Computed values

AuW23N48 (P1) by r²SCAN => V/N 20.2 Å^3/atom
Ca3In2O6 (Pmc21) by HSEsol => theoretical smallest valence-to-conduction band separation at the same k-point 3.94 eV, density ρ 5.22 g/cm³, signed distance to the hull of all other phases (positive above) 30 meV atom⁻¹
Lu2Be2SiO7 (P-421m), (100) surface by band alignment in G0W0 (on r²SCAN's bands) (remark: about 0.6 eV more on a face of like energy) => G₀W₀ ionization energy (IE) of the lowest-energy facet 8.36 eV, electron affinity χ of the lowest-energy surface from G_0W_0 0.56 eV
HfAs2 (Pnma), (210)-oriented surface by r²SCAN => surface energy σ 0.97 J/m2
GdRh (Pm-3m), (110)-oriented surface by r²SCAN (remark: on (110), C next to Gd, H to Gd and Rh) => dissociation barrier of adsorbed CH4 (r2SCAN) 0.73 eV, energy barrier for dissociating gaseous CH4 on the surface (r²SCAN) 0.584 eV, r²SCAN transition state energy for dissociative chemisorption of CH4 0.58 eV
CsSmZnTe3 (Cmcm), (010) surface by r²SCAN+rVV10 (remark: 4f levels left out) => electron affinity (semilocal DFT) 1.42 eV, ionisation energy I at the semilocal level 2.94 eV
ZrCuGa2 (P4/mmm), (100)-oriented surface by r²SCAN => surface energy σ 1.64 J/m2
Cd3ClF5 (P2/m) by a hybrid's calculation of manganese's light (HSE06 ΔSCF on r²SCAN+U's structure, scaled to measurement) => emission energy Eem of Mn²⁺ 2.114 eV
BaV2N4 (P-31m) by r²SCAN => V/N 15.7 Å^3/atom
Lu2Fe2P2N (C2/m) by r²SCAN => density ρ 8.49 g/cm³, signed distance to the hull of all other phases (positive above) 209 meV atom⁻¹, cohesion energy 5.26 eV atom⁻¹, electronic density of states at the Fermi level N(EF) 0.36 per eV per atom
Sm2Co5B4 (Fmmm) by r²SCAN => density ρ 8.40 g/cm³, signed distance to the hull of all other phases (positive above) 30 meV atom⁻¹, electronic density of states at the Fermi level N(EF) 0.26 per eV per atom
Sr2Ti2O5Cl2 (I4/mmm) by r²SCAN+rVV10 => heat of formation -3.25 eV atom⁻¹